ordered Si0.5Ge0.25Sn0.25 (P-4m2, #115)
functional: SCAN
volume per atom: 24.2 Å³ per atom

CuPt-ordered Ga0.5Al0.5As, at 0.5 GPa
functional: PBE0@PBE
calculated band gap: 2.28 eV

Co4 Pt1 Si10 (C2/m, #12)
functional: DFT (LDA)
remark: doubtful: it includes the strain energy of another functional's geometry
ΔE_f: -0.57 eV/atom

WC-type NbN (P-6m2, #187)
functional: BLYP
density of states within about 0.2 eV of the Fermi energy: 0.120 states/eV per atom

LuSi2 (P6/mmm), +0.5% biaxial strain in the (0001) plane
functional: PBE+D3
volume per atom: 17.8 Å³ per atom
measured: unstrained LuSi2 (P6/mmm): volume = 16.44 Å³/atom (diffraction)

Fe1 S6 Ta3 (P6322, #182), no spin
functional: DFT-PBE
volume per atom: 16.6 Å³ per atom

Ba2 O8 Si2 Ti1 (P4bm, #100)
functional: DFT-PBE
calculated band gap: 3.85 eV

Bi1 Cu3 Mn3 Sb2 (P3m1, #156)
functional: DFT-PBEsol
density of states within about 0.2 eV of the Fermi energy: 0.522 states/eV per atom
spin polarisation near the Fermi level: -29.93 %
largest atomic spin magnetic moment: 3.921 μ_B

Sn5Ge3Si2 (Cm)
functional: PET-OMat-S (machine-learned potential)
volume per atom: 29.1 Å³ per atom

Al1 O4 Rb1 Si1 (P63, #173), +1.5% uniaxial strain along [11-20]
functional: DFT (LDA)
calculated minimum direct energy gap: 4.272 eV

Hf1 N2 V1 (P-6m2, #187)
functional: DFT-PBEsol
ΔE_f: -1.37 eV/atom

ordered Na0.75Li0.25S (P-3m1, #164), -2.4% biaxial strain in the (0001) plane
functional: DFT-PBE
calculated band gap: 1.15 eV

C2 N3 Zr5 (C2/m, #12), +0.75% uniaxial strain along [100]
functional: SevenNet-0 (machine-learned potential)
volume per atom: 12.7 Å³ per atom

PtNi3Ge4 (Pm), +1% biaxial strain in the (100) plane
functional: DFT (r2SCAN)
density of states within about 0.2 eV of the Fermi energy: 0.351 states/eV per atom

Ag1 K1 O1 (I4/mmm, #139)
functional: HSEsol
calculated minimum direct energy gap: 2.919 eV

Hf2 O8 Si1 Zr1 (I-4m2, #119), -0.75% biaxial strain in the (001) plane
functional: DFT-PBEsol
CBM effective mass: 0.57 mₑ

In1 S1 (P63/mmc, #194)
functional: hybrid DFT (HSE06)
calculated band gap: 1.69 eV
measured: In1 S1 (β, orthorhombic, Pnnm): band gap = 2.07 eV (indirect)

InAlPAs (P3m1)
functional: DFT-PBEsol
unit-cell parameter a: 4.064 Å
cell length c: 6.727 Å
density ρ: 4.274 g/cm3
average nearest-neighbor distance ⟨d_NN⟩: 2.473 Å

C3 Cr1 Ta2 (Immm, #71)
functional: SevenNet-0 (machine-learned potential)
remark: without LO-TO splitting
top zone-centre optical mode: 570 1/cm

ordered Ge0.1Si0.9 (R3m, #160), +1.6% uniaxial strain along [0001]
functional: DFT-PBEsol
strain energy per atom: 2.833 meV/atom
uniaxial stress (+ tensile, − compressive): 2.775 GPa

ilmenite LiNbO3
functional: HSE06@PBE
calculated minimum direct energy gap: 5.870 eV
measured: LiNbO3 (R3c): smallest direct gap = 3.9 eV (single crystal, 298 K, direct transition)

BiSbSe3, sheet
functional: HSE06@PBE
remark: doubtful
electron affinity χ: 4.92 eV

NbWS2Se2 (P-6m2), at 1.5 GPa
functional: GFN1-xTB (tight binding)
density of states within about 0.2 eV of the Fermi energy: 0.822 states/eV per atom

O1 Sn1, two-dimensional crystal, +4% uniaxial strain along a shortest lattice vector, other dimensions held
functional: DFT-PBEsol
electron affinity χ: 2.60 eV

Al1 Zr2 (I4/mcm, #140), +1.6% biaxial strain in the (001) plane, other dimensions held
functional: DFT-PBE
density of states within about 0.2 eV of the Fermi energy: 1.131 states/eV per atom

rock salt NaF
functional: BLYP
volume per atom: 13.3 Å³ per atom
measured: volume = 12.49 Å³/atom (341 K, diffraction)

Cd2 S1 Te2 Zn1 (Imm2, #44), -2% biaxial strain in the (001) plane
functional: GLLB-SC
calculated minimum direct energy gap: 1.393 eV

ordered Sc0.75Al0.25N (P4/mmm, #123)
functional: DFT-PBE
C44: 175.1 GPa
Poisson's ratio (Voigt–Reuss–Hill average): 0.193
polycrystalline longitudinal sound velocity: 9.948 km s⁻¹
transverse sound velocity v_t of the polycrystalline aggregate: 6.138 km s⁻¹
θ_D^el: 909.2 K

NiO2 (R-3m), +1.2% biaxial strain in the (0001) plane
functional: PBE+D3(BJ)
volume per atom: 11.1 Å³ per atom

Cd1 F6 Li2 Zn1 (R3, #146), -1.5% biaxial strain in the (11-20) plane, other dimensions held
functional: HSE06@PBE
calculated band gap: 6.35 eV

Br2 P2 Pt1 V2 (C2/m, #12), -1% uniaxial strain along [100]
functional: DFT-PBE
volume per atom: 19.0 Å³ per atom

GeZrTi2O8 (Imm2)
functional: DFT-PBEsol
remark: doubtful: it includes the strain energy of another functional's geometry
ΔE_f: -2.82 eV/atom